cubic Al$_{2}$MnTe$_{4}$ (Fd-3m) by r2SCAN+rVV10 → mean atomic volume 27.9 A^3/atom
orthorhombic Rb$_{2}$LiNdB$_{2}$O$_{6}$ (Pbcm) by r²SCAN → mean atomic volume 14.6 A^3/atom; vs measured: volume = 14.55 Å³/atom (296 K, diffraction)
monoclinic TcCa$_{2}$K$_{3}$O$_{6}$ (C2/m) by r²SCAN → mean atomic volume 14.7 A^3/atom
BaMg4 (I4/mmm) by r²SCAN → mean atomic volume 30.0 A^3/atom
monoclinic YbGeBr$_{4}$ (P2/m) by r2SCAN+rVV10 → mean atomic volume 30.3 A^3/atom
orthorhombic In$_{5}$Pt$_{3}$Y$_{2}$ (Cmc2$_{1}$) by r²SCAN → mean atomic volume 21.5 A^3/atom
tetragonal SnCu$_{2}$Y$_{5}$ (I4/mcm) by r²SCAN → mean atomic volume 25.5 A^3/atom
tetragonal IrNi$_{4}$Co$_{4}$ (I4/mmm) by r²SCAN → mean atomic volume 11.1 A^3/atom